Calculated properties

| Crystal | Space group | System | Theory | Result | measured |
|---|---|---|---|---|---|
| C6H10F6N2Si | P2/c | under 2 GPa | HSE06+D3 | unit-cell edge length a 5.368 angstrom; cell length b 10.86 angstrom; lattice parameter c 9.090 angstrom; mass density 1.940 g cm⁻³; mean NN distance 1.259 angstrom; distance from carbon to the closest atom in its first coordination shell 1.079 angstrom | - |
| Ca2CrP3 | P-1 | -2% (001) biaxial strain | r2SCAN | unit-cell edge length a 5.942 angstrom; cell length b 6.083 angstrom; lattice parameter c 7.540 angstrom; mass density 3.128 g cm⁻³; mean NN distance 2.411 angstrom; distance from chromium to the closest atom in its first coordination shell 2.179 angstrom | - |
| TaZrTi2O8 | P422 | - | r2SCAN | unit-cell edge length a 5.010 angstrom; lattice parameter c 4.920 angstrom; mass density 6.667 g cm⁻³; mean NN distance 1.954 angstrom | - |
| RuCoPtAl | F-43m | - | PBEsol | unit-cell edge length a 5.971 angstrom; mass density 11.92 g cm⁻³; mean NN distance 2.585 angstrom | - |
| CuV2O6 | P-1 | uniaxial strain ε = +1% along [001] | HSE06 | unit-cell edge length a 3.588 angstrom; cell length b 5.062 angstrom; lattice parameter c 6.863 angstrom; mass density 3.648 g cm⁻³; mean NN distance 1.718 angstrom; distance from oxygen to the closest atom in its first coordination shell 1.628 angstrom | CuV2O6 (P-1): a = 3.543 Å (diffraction, on the paper's own axes) |
| Cu2MoSe4 | I-42m | - | r²SCAN+rVV10 | unit-cell edge length a 5.512 angstrom; lattice parameter c 10.73 angstrom; mass density 5.488 g cm⁻³; mean NN distance 2.376 angstrom; distance from molybdenum to the closest atom in its first coordination shell 2.365 angstrom; largest Mo–ligand distance in the first coordination shell 2.365 angstrom | - |
| Gd2CN2O2 | P-3m1 | - | PBEsol | unit-cell edge length a 3.753 angstrom; lattice parameter c 8.162 angstrom; mass density 6.446 g cm⁻³; mean NN distance 1.817 angstrom; distance from carbon to the closest atom in its first coordination shell 1.233 angstrom; largest C–ligand distance in the first coordination shell 1.233 angstrom | a = 3.781 Å (powder X-ray diffraction) |
| Zr2TiV6Mn3 | Immm | - | r2SCAN | unit-cell edge length a 4.274 angstrom; cell length b 8.841 angstrom; lattice parameter c 9.008 angstrom; mass density 6.837 g cm⁻³; mean NN distance 2.524 angstrom; distance from vanadium to the closest atom in its first coordination shell 2.440 angstrom | - |